Computed values

When hexagonal Ti$_{4}$ZnPbC$_{2}$ in P$\bar{6}$m2 (uniaxial strain ε = -1% along [11$\bar{2}$0]) is calculated with GGA-PBE, the calculated band gap is 0.00 eV. When trigonal zinc silicon nitride in P3m1 (under uniaxial strain of +2% in the [0001] direction, other dimensions fixed) is calculated with HSE, the calculated band gap is 1.74 eV. When tetragonal InAlP$_{2}$ in P$\bar{4}$m2 (+1% equibiaxial strain in (001)) is calculated with GW (G₀W₀@PBE), the calculated band gap is 2.24 eV. In the lab, Al0.5In0.5P (alloy, F-43m) shows a smallest direct gap of 2.69 eV (film, 5 K). We ran LDA on tetragonal Mg$_{2}$SSe in P4/mmm (uniaxial strain ε = +0.75% along [110]) and found that its calculated band gap is 1.98 eV. When monoclinic CrMoO$_{6}$ in Pm (cell parameters taken from WMoO$_{6}$) is calculated with HSE (remark: doubtful), the calculated band gap is 1.79 eV. When KTaO3 in Pm-3m (+1% biaxial strain in the (001) plane) is calculated with GGA-PBEsol, the calculated band gap is 2.01 eV. When unstrained KTaO3 (perovskite, Pm-3m) is measured, the band gap is 3.6 eV. We ran GGA-PBEsol on trigonal HgZnS$_{2}$ in P3m1 (uniaxial strain ε = -1.5% along [11$\bar{2}$0]) and found that its calculated band gap is 0.34 eV. When Y2CoTiO6 in Fm-3m (on the lattice of La2CoTiO6) is calculated with r²SCAN, the calculated band gap is 0.00 eV. We ran GGA-PBEsol on hexagonal indium monosulfide in P6$_{3}$mc and found that its calculated band gap is 0.00 eV. Experiment gives InS (orthorhombic, Pnnm) a band gap of 1.9 eV. When a 2D form of HfSSe (under an in-plane biaxial strain of +1.5%) is calculated with HSEsol, the calculated band gap is 1.53 eV. When rhombohedral LiICl$_{2}$ in R$\bar{3}$m is calculated with PBEsol+D3(BJ), the calculated band gap is 1.36 eV. When tetragonal NaAg$_{2}$NbS$_{4}$ in I$\bar{4}$2m is calculated with LDA, the calculated band gap is 0.72 eV. When HfZr2SnO8 in Pmm2 is calculated with HSE, the calculated band gap is 3.90 eV. We ran GGA-PBE on rutile molybdenum dioxide in P4$_{2}$/mnm (pressure: 5 GPa, starting prototype: rutile) and found that its calculated band gap is 0.00 eV. We ran GGA-PBEsol on trigonal GaAlSb$_{2}$ in P3m1 and found that its calculated band gap is 0.16 eV. When cubic Mn$_{6}$InGaC$_{2}$ in Fm$\bar{3}$m (spin-unpolarized) is calculated with LDA, the calculated band gap is 0.00 eV. We ran PBE0@PBE on rhombohedral MgCdSTe in R3m (-0.5% equibiaxial strain in (11$\bar{2}$0)) and found that its calculated band gap is 2.13 eV. When monoclinic HfWO$_{5}$ in Pm (+2% equibiaxial strain in (001)) is calculated with GGA-PBE, the calculated band gap is 0.54 eV. When orthorhombic nickel monosilicide in Pmmn (uniaxial strain ε = -2.25% along [100]) is calculated with GGA-PBEsol, the calculated band gap is 0.00 eV. As measured, unstrained NiSi (Pnma) has a band gap of 0 eV (metallic, no gap). We ran GGA-PBEsol on tetragonal BST50 in P4mm and found that its calculated band gap is 1.79 eV. In the lab, Ba0.5Sr0.5TiO3 (alloy, Pm-3m) shows an optical gap of 3.2 eV (film, spin-coated at 8000 rpm on Si(100), annealed 850 C, reflectance Tauc plot). When orthorhombic MnFeCoNi$_{5}$ in Pmm2 (+1.2% equibiaxial strain in (001)) is calculated with GGA-PBEsol, the calculated band gap is 0.00 eV. We ran GGA-PBEsol on Ti2PtNiSi2 in Pmn21 (+0.75% biaxial strain in the (010) plane) and found that its calculated band gap is 0.00 eV. When hexagonal indium(III) phosphide in P6$_{3}$mc (cell parameters taken from InAs) is calculated with MS2, the calculated band gap is 0.52 eV. Experimentally, InP (P63mc) has a band gap of 1.42 eV (nanostructure, 300 K, photoluminescence). We ran GLLB-SC on monoclinic Ge$_{2}$SiN$_{4}$ in Pm (under uniaxial strain of +2% in the [010] direction, other dimensions fixed) and found that its calculated band gap is 4.62 eV. When GePN3 in Amm2 is calculated with r²SCAN, the calculated band gap is 1.22 eV. When trigonal Al$_{2}$PAs in P3m1 (+1.2% shear, axes [0001] and [1$\bar{1}$00]) is calculated with r²SCAN, the calculated band gap is 1.98 eV. We ran HSE on trigonal Sc$_{2}$Ge$_{2}$S$_{5}$ in P$\bar{3}$m1 and found that its calculated band gap is 1.38 eV. When rhombohedral Ge$_{3}$Si$_{3}$N$_{8}$ in R3 (uniaxial strain ε = +1% along [0001]) is calculated with LDA, the calculated band gap is 2.84 eV. We ran HSE06@PBE on chalcopyrite-type LiPN$_{2}$ (-0.5% equibiaxial strain in (001)) and found that its calculated band gap is 5.10 eV. When orthorhombic CsAuAgCl$_{3}$ in Ama2 is calculated with r2SCAN+D3(BJ), the calculated band gap is 2.39 eV. When tetragonal MgCdTe$_{2}$ in P4/mmm (uniaxial strain ε = -1.5% along [001]) is calculated with GGA-PBEsol, the calculated band gap is 0.00 eV. We ran r2SCAN+D3(BJ) on monoclinic AgP$_{2}$SbSe$_{6}$ in C2 and found that its calculated band gap is 1.26 eV.